We ran DFT-HSE06 on BaNi<sub>3</sub> (R-3m) and found that its volume is 19.1 Å³ per atom. When chalcopyrite AgAlS<sub>2</sub> is calculated with PBEsol+D3(BJ), the volume is 20.1 Å³ per atom. In the lab, it shows a volume of 20.80 Å³/atom (diffraction). We ran DFT-PBEsol on InGa<sub>2</sub>AlP<sub>2</sub>As<sub>2</sub> (Cm) and found that its volume is 22.7 Å³ per atom. When NaGaSnO<sub>4</sub> (I-4) is calculated with MS1, the volume is 16.1 Å³ per atom.